DFT results

Task: estimate the HSEsol result for the orthorhombic Ag2BaS4Sn(010) surface (space group I222) (d_slab = 10.7 Å).
Answer: calculated direct gap E_g,dir 2.196 eV

Q: What does HSEsol give for the rhombohedral HgSeTeZn(11-20) surface (space group R3m) (d_slab = 6.5 Å)?
A: The calculated direct gap E_g,dir is 1.740 eV.

Experiment gives bulk CdS (P63mc) a band gap of 2.5 eV.
Q: What does LDA give for the (10-10) surface of CdS (space group P63/mmc) (13.2 Å film)?
A: The calculated direct gap E_g,dir is 0.542 eV.

Task: estimate the HSE06@PBE result for the (11-20) surface of MgBe2As2 (space group P-3m1) (7.5 Å film).
Answer: calculated direct gap E_g,dir 1.728 eV